formula; space group; system; measured; theory; result
LaAu7Ga5; Imm2; -; -; r2SCAN; DOS at the Fermi level 0.24 per eV per atom
YSc2SnC; P4/mmm; 119Sn Mössbauer spectrum; -; r2SCAN; "isomer shift at Sn nuclei (CaSnO3 or SnO2 standard) 1.65 mm/s; quadrupole splitting ΔEQ of Sn -0.55 mm/s; Sn-site Vzz 6.67 ×10²¹ V/m²; ηQ(Sn) 0.00"
Rh5Ir3; P4/mmm; -; -; r2SCAN; bulk modulus 317 GPa
Pr2MgPdO6; P21/c; -; -; r2SCAN; formation energy -2.64 eV per atom
YNb2Ga4; I4/mmm; -; -; r2SCAN; ρλ along the worst axis 21.5 ×10⁻¹⁶ Ω m²
GaBrCl; C2/m; -; -; HSE06; calculated bandgap 3.95 eV
C12H14N4O4; P-1; -; -; HSE06; "calculated direct band gap 2.56 eV; bandgap calculated with spin–orbit coupling (SOC) 2.52 eV"
Ta2NiRuSn2; I-42d; -; -; r2SCAN; "linear pressure coefficient of Eg -3.5 meV/GPa; calculated band-gap deformation potential dE_g/d ln V 0.60 eV; calculated V(∂Eg^dir/∂V) 0.73 eV; bulk modulus B 173 GPa"
SrSb; P-62m; -; -; r2SCAN+rVV10; "imaginary part of the dielectric constant due to interband transitions at 0.5 eV 0.00; imaginary part of the dielectric constant due to interband transitions at 0.75 eV 0.00; imaginary part of the dielectric constant due to interband transitions at 1 eV 0.03; imaginary part of the dielectric constant due to interband transitions at 1.25 eV 0.45; imaginary part of the dielectric constant due to interband transitions at 1.5 eV 12; imaginary part of the dielectric constant due to interband transitions at 2 eV 14"
RbTl2BiBr6; R3; -; -; r2SCAN+rVV10; "in-plane (ab) electron effective mass 1.9 m_0; conduction-band effective mass along c 2.2 m_0"
SrPd2Bi2; P21/m; -; -; r2SCAN+rVV10; "real part of the dielectric constant at a wavelength of 633 nm -5.2; ε2 at 633 nm 9.1"
La2Ni3IrSb4; P-4m2; -; -; r2SCAN; DOS(EF) (with SOC) 0.53 per eV per atom
YPt2; Fd-3m; -; -; r2SCAN; DOS at the Fermi level 0.45 per eV per atom
C2H7ClN4O4S; P-1; -; -; r2SCAN+rVV10; conduction-band effective mass 3.70 m_0
RbSn; I41/acd; -; volume = 41.50 Å³/atom (295 K, diffraction); r2SCAN; cell volume per atom 42.4 Å^3/atom
C3H4KN3OS3; P-1; -; -; r2SCAN+rVV10; energy separation ΔE to the next valence band 0.04 eV